Pd3ScMg2 (space group P4/mmm), +3% uniaxial strain along [110] by rev-vdW-DF2 → volume per atom 17.0 Å³/atom
ordered Ba0.25Sr0.75HP (space group Imm2) by DFT-HSE06 → volume per atom 23.3 Å³/atom
ordered Zr0.5Ti0.5S2 (space group P-3m1), -2.25% biaxial strain in the (0001) plane by r²SCAN+D3(BJ) → volume per atom 20.1 Å³/atom
Zr3SSe3Te2 (space group P3m1) by rVV10 → volume per atom 27.3 Å³/atom
tetragonal scheelite NbLuO4 by BLYP → volume per atom 12.7 Å³/atom
Te (space group Pm-3m), at 1.5 GPa by DFT-r2SCAN → volume per atom 31.7 Å³/atom [measured: Te (P3121) at ambient pressure: volume = 34.00 Å³/atom (diffraction)]
CdPd2Zr (space group Fm-3m) by DFT (LDA) → volume per atom 16.6 Å³/atom
GaFe5 (space group Cmmm), +0.8% biaxial strain in the (001) plane by DFT-PBEsol → volume per atom 11.3 Å³/atom
NaCl-type GaSb by DFT-PBEsol → volume per atom 23.1 Å³/atom
Cu3Rh2 (space group R-3m), +1% biaxial strain in the (0001) plane by SG4 → volume per atom 12.6 Å³/atom
α-SnS (space group Pnma), -2.4% biaxial strain in the (010) plane by DFT-r2SCAN → volume per atom 24.6 Å³/atom [measured: unstrained SnS (Pnma): volume = 24.31 Å³/atom (diffraction)]
GeAsSe (space group Pnna), -1.5% biaxial strain in the (001) plane by rVV10 → volume per atom 26.3 Å³/atom [measured: unstrained GeAsSe (Pnna): volume = 24.94 Å³/atom (diffraction)]
SnPt2Y (space group Fm-3m) by DFT-HSE06 → volume per atom 19.4 Å³/atom
Al2TlIn2Sb5 (space group Imm2) by DFT-PBEsol → volume per atom 32.7 Å³/atom
LaRuRhP2 (space group I-4m2) by LAK → volume per atom 18.5 Å³/atom
Cd4Zn2SeS3Te2 (space group C2) by PET-OMAD-S+D3(BJ) (machine-learned potential) → volume per atom 25.3 Å³/atom
GaMo6Ge (space group Pm-3) by PET-OMAD-S (machine-learned potential) → volume per atom 14.8 Å³/atom
ordered InTa0.5Nb0.5O4 (space group P2) by PET-OMAD-S (machine-learned potential) → volume per atom 12.1 Å³/atom
ordered Mg0.5Cd0.25Zn0.25Te (space group P-4m2) by rMS-RPBEl → volume per atom 33.7 Å³/atom
ordered In0.625Ga0.375N (space group Cm) by PET-OMAD-S (machine-learned potential) → volume per atom 13.9 Å³/atom
HfAgLi2NaS4 (space group P-42m) by DFT-PBEsol → volume per atom 23.9 Å³/atom
NiAs-type MgTe (space group P63/mmc), +1.5% biaxial strain in the (11-20) plane by DFT-PBEsol → volume per atom 26.2 Å³/atom [measured: unstrained MgTe (P63mc): volume = 33.00 Å³/atom (diffraction)]
ScLaN2 (space group Cmmm) by DFT-PBEsol → volume per atom 14.7 Å³/atom
SrAuCuGe2 (space group I-4m2) by HSE12 → volume per atom 20.1 Å³/atom